DFT results

DFT-PBEsol gives RbCl (rubidium chloride) (Pm$\bar{3}$m) (+3.6% strain along [110], no Poisson relaxation) a strain energy of 3.360 meV per atom and a longitudinal stress in uniaxial tension (+) or compression (−) of 1.065 GPa.
DFT (LDA) predicts that a sheet of MoSe$_4$W has an electron affinity χ of 3.80 eV.
DFT-PBE gives Mn$_3$SSe$_2$ (C2/m) (+4.5% isotropic strain within the (010) plane) a net spin moment of 0.00 μ_B/atom.
DFT-PBEsol predicts that AlAsBiP (Pmm2) has a maximum distance from P to its first-shell neighbors of 2.371 Å.
DFT-PBE predicts that MgLa2TiO6 (P21/c) (-1.5% biaxial strain in the (001) plane) has a maximum distance from Ti to its first-shell neighbors of 1.991 Å and an ε$_⊥$ (normal to the (001) plane) of 1.256 %.
DFT-PBE gives GeNi$_3$PtSi$_3$ (Pm) (+1.2% isotropic strain within the (001) plane) a calculated band gap E$_g$ of 0.00 eV.
DFT (r2SCAN) predicts that Hf2Ti3N5 (Immm) (+1.6% biaxial strain in the (001) plane) has an average volume per atom of 10.6 Å^3/atom.
MACE-MPA-0 (machine-learned potential) predicts that CdMg$_2$O$_6$Zn$_3$ (P3m1) has a bulk elastic modulus of 157 GPa.
Measurements on unstrained WSe2 (P63/mmc) find a highest zone-centre phonon of 310 cm⁻¹ (resonant Raman scattering). PET-OMat-S+D3(BJ) (machine-learned potential) predicts that 2H-tungsten diselenide (P6$_3$/mmc) (-1% isotropic strain within the (0001) plane) (remark: without LO-TO splitting) has a maximum zone-center phonon frequency (no LO-TO splitting) of 307 1/cm.
PBE0@PBE predicts that CaO$_6$Sn$_2$Sr (I$\bar{4}$2m) has a calculated lowest direct band-gap energy E$_{dir}$ of 4.400 eV.
PET-OMAD-S (machine-learned potential) predicts that GaIn$_5$N$_6$ (P3m1) has a formation energy per atom of -0.08 eV atom⁻¹.
DFT-PBEsol predicts that W3MoSi8 (P2/m) (-1.5% biaxial strain in the (010) plane) has a density of electronic states g(E) within roughly 0.4 eV on either side of the Fermi level of 0.114 states/eV per atom, a strain energy of 11.64 meV per atom and an average in-plane stress (σ$_{xx}$ + σ$_{yy}$)/2 (tensile > 0) of -9.606 GPa.
As measured, unstrained SiO2 (cristobalite, P41212) has a density of 2.26 g/cm³ (X-ray density, phase in fly ash sintered at 1200 C, X-ray diffraction). As measured, unstrained SiO2 (α-cristobalite, P41212) has a = 4.973, c = 6.926 Å. DFT-PBEsol predicts that low cristobalite (silica) (+2% axial strain in the [110] direction) has a unit cell dimension a of 5.099 Å, a c of 7.067 Å, a crystallographic density D$_x$ of 2.172 g cm⁻³, an average nearest-neighbor distance of 1.620 Å, a shortest Si–neighbor distance in the first coordination shell of 1.620 Å and a maximum distance from Si to its first-shell neighbors of 1.620 Å.
PW91 gives TaB$_2$ (tantalum diboride) (P6$_3$/mmc) (using the WB$_2$ cell parameters) a density of electronic states g(E) within roughly 0.4 eV on either side of the Fermi level of 0.107 states/eV per atom.
As measured, unstrained AlAs (F-43m) has a volume of 22.67 Å³/atom (diffraction). DFT-PBE predicts that wurtzite AlAs (P63mc) (-3% biaxial strain in the (10-10) plane) has an average volume per atom of 22.6 Å^3/atom.
PET-OMat-S (machine-learned potential) predicts that AgAl$_5$Cu$_4$ (C2/m) (+2.4% axial strain in the [010] direction) has an average volume per atom of 14.9 Å^3/atom.
Experimentally, PbTe (Fm-3m) has a volume of 33.36 Å³/atom (120 K, diffraction). DFT-PBE gives zinc-blende lead telluride an average volume per atom of 49.3 Å^3/atom.
As measured, HfPtSi (Pnma) has a volume of 15.91 Å³/atom (diffraction). PET-MAD-S 1.6 (machine-learned potential) predicts that HfPtSi (F$\bar{4}$3m) has an average volume per atom of 18.6 Å^3/atom.
LAK gives Mn4AuZn3 (P4/mmm) (+1% uniaxial strain along [100]) a net spin moment of 1.93 μ_B/atom.
DFT-PBE gives Bi$_2$GaInO$_6$ (P$\bar{6}$m2) an average volume per atom of 14.9 Å^3/atom.
HSE03 predicts that SnCdTe2 (R-3m) has a calculated band gap E$_g$ of 0.00 eV.
PBE+D3(BJ) predicts that HfS$_4$Ti (P$\bar{3}$m1) (+2.4% axial strain in the [0001] direction) has a minimum optical phonon frequency ω$_{min}$ at the Γ point (imaginary modes negative) of 14.12 1/cm.
DFT (r2SCAN) predicts that CuMgSSe (P3m1) (remark: without LO-TO splitting) has a maximum zone-center phonon frequency (no LO-TO splitting) of 373 1/cm.
DFT-PBE predicts that monoclinic gallium oxide (+2% isotropic strain within the (001) plane) has a maximum distance from Ga to its first-shell neighbors of 2.136 Å and an ε$_⊥$ (normal to the (001) plane) of -1.075 %.
DFT-PBEsol predicts that Al$_3$NiPt (P3m1) (-0.5% isotropic strain within the (11$\bar{2}$0) plane) has an ε$_⊥$ (normal to the (11$\bar{2}$0) plane) of 0.381 %.
AM05 predicts that 4H-SiC (P63mc) (started as P63mc (form 2)) has an energy per atom referenced to the R3m structure of 0.13 meV per atom.
PBE+D3(BJ) predicts that Cu$_2$O$_4$SnZn (P4mm) has an average volume per atom of 14.1 Å^3/atom.
Measurements on Mo5B2Si (I4/mcm) at ambient pressure find a volume of 12.46 Å³/atom (diffraction). PET-OMat-S (machine-learned potential) predicts that Mo5B2Si (I4/mcm) (at 15 GPa) has an average volume per atom of 12.1 Å^3/atom.
DFT-PBE predicts that FeNi (R$\bar{3}$m) (+1.6% (0001) biaxial strain, out-of-plane dimension fixed) (remark: doubtful) has a strain energy of 6.626 meV per atom.
In the lab, unstrained Se (P3121) shows a volume of 26.10 Å³/atom (diffraction). r2SCAN+D3(BJ) gives trigonal Se (P3221) (-1.5% uniaxial strain along [11-20]) an average volume per atom of 26.8 Å^3/atom.
rigid-ion Morse (force field) predicts that MgZrO$_3$ (magnesium zirconate) (Cm) has an average volume per atom of 12.2 Å^3/atom.
SevenNet-l3i5 (machine-learned potential) predicts that Si5C7 (Cm) (+0.5% biaxial strain in the (010) plane) has a strain energy of 0.382 meV per atom and an average in-plane stress (σ$_{xx}$ + σ$_{yy}$)/2 (tensile > 0) of 1.095 GPa.